{"formula": "CaMgAgEu intermetallic", "sg": "F-43m, #216", "xc": "DFT-PBEsol", "remark": "not the ground state; without LO-TO splitting", "highest phonon wavenumber at q = 0 (without LO–TO splitting) [cm-1]": 203}
{"formula": "Sn₃Si₅ (tin silicide)", "sg": "I-42m, #121", "xc": "DFT-HSE06", "minimum optical phonon frequency ω_min at the Γ point (imaginary modes negative) [cm-1]": 82.58}
{"formula": "Pt₅SnSi (platinum tin silicide)", "sg": "P4/mmm, #123", "xc": "DFT-HSE06", "near-Fermi-level density of states (DOS, window half-width ≈ 0.2 eV) [states/eV per atom]": 0.114}
{"formula": "wurtzite CdSe", "sg": "P6₃mc, #186", "xc": "PET-MAD-S 1.6 (machine-learned potential)", "volume [Å3/atom]": 28.8, "experimental value": "volume = 28.05 Å³/atom (diffraction)"}
{"formula": "Ag₄Hg intermetallic", "sg": "Immm, #71", "xc": "DFT-r2SCAN", "ΔEf [eV/atom]": 0.02}
{"formula": "WNb", "sg": "Fd-3m", "case": "on the lattice of TaNb", "xc": "DFT-HSE06", "near-Fermi-level density of states (DOS, window half-width ≈ 0.2 eV) [states/eV per atom]": 0.746, "average Fermi velocity [10⁵ m/s]": 6.504}
{"formula": "MgScAgNi intermetallic", "sg": "F-43m, #216", "xc": "PET-OMat-S (machine-learned potential)", "remark": "without LO-TO splitting", "highest phonon wavenumber at q = 0 (without LO–TO splitting) [cm-1]": 257}
{"formula": "Cr₅Pt intermetallic", "sg": "Cmmm, #65", "xc": "DFT-r2SCAN", "remark": "doubtful", "minimum optical phonon frequency ω_min at the Γ point (imaginary modes negative) [cm-1]": 92.14}
{"formula": "WC-type ZrS", "sg": "P-6m2", "xc": "GFN1-xTB (tight binding)", "computed E_gap [eV]": 0.00, "experimental value": "ZrS (NaCl type, Fm-3m): band gap = 0 eV (a metal, no gap)"}
{"formula": "HfIrPtNi intermetallic", "sg": "Pmmm, #47", "case": "on the lattice of TiIrPtNi", "xc": "DFT-PBEsol", "computed E_gap [eV]": 0.00}
{"formula": "Sr₂SnPbSi (strontium tin lead silicide)", "sg": "Pm, #6", "xc": "DFT-PBEsol", "near-Fermi-level density of states (DOS, window half-width ≈ 0.2 eV) [states/eV per atom]": 0.410}
{"formula": "Mg₄SSe₃", "sg": "Pm-3m, #221", "xc": "DD-r2SCANH", "computed E_gap [eV]": 3.41}